{"formula": "MnP-type PdGe", "sg": "Pnma", "xc": "GGA-PBEsol", "atomic volume [Å³ per atom]": 16, "observed": "volume 15.75 Å³/atom (diffraction)"}
{"formula": "Na3Li5Se4", "sg": "P-43m", "xc": "MACE-MPA-0 (machine-learned potential)", "formation energy from the elements [eV atom⁻¹]": -1.1}
{"formula": "CdBr2", "case": "sheet", "xc": "r²SCAN", "average in-plane Young's modulus Y_2D [N/m]": 26.35}
{"formula": "trigonal NiPtSi", "sg": "P31m", "case": "As_Si center (next to 6 Ni and 3 Pt), site fraction 1/9", "xc": "GGA-PBEsol", "unit cell dimension a [Å]": 6.474, "c-axis length [Å]": 3.223, "doped-site bond distance d_avg, averaged over the 9 nearest neighbours [Å]": 2.551, "ΔV_atom/V_atom [%]": 0.826}
{"formula": "rhombohedral Si7CGe6", "sg": "R3m", "xc": "r²SCAN", "DOS within ~0.4 eV of E_F [states/eV per atom]": 0.057}
{"formula": "rhombohedral InGaAl2O6", "sg": "R32", "xc": "GGA-PBE", "electron effective mass [m_0]": 0.28}
{"formula": "monoclinic MnMoO4", "sg": "P2/c", "xc": "LDA", "remark": "not the ground state", "unit cell dimension a [Å]": 4.454, "lattice constant b [Å]": 5.410, "c-axis length [Å]": 4.741, "ρ [g cm⁻³]": 6.249, "average nearest-neighbor distance [Å]": 1.867, "∠(a, c) of the conventional cell [°]": 91.07, "observed": "MnMoO4 (α, C2/m): density 4.05 g/cm³ (297 K, pycnometry)"}
{"formula": "monoclinic BiSb3Se3Te3", "sg": "Cm", "xc": "HSE06@PBE", "calculated largest eigenvalue gap in the neighborhood of the Fermi level [eV]": 0.351, "calculated HOMO-LUMO gap [eV]": 0.351}
{"formula": "CdI2-type FeBr2", "case": "two-dimensional crystal, 1-layer slab", "xc": "r2SCAN+rVV10", "energy of cleavage [J m-2]": 0.2}
{"formula": "Zn5Se4Te", "sg": "R3m", "case": "(11-20) surface, 6.0 Å film", "xc": "PET-OMat-S (machine-learned potential)", "γ_surf [J m-2]": 0.3}
{"formula": "triclinic Sn2Si7C", "sg": "P1", "xc": "RPBE", "calculated HOMO-LUMO gap [eV]": 0.000}
{"formula": "cubic Zn3CdO4", "sg": "P-43m", "xc": "SevenNet-0 (machine-learned potential)", "compression modulus [GPa]": 121}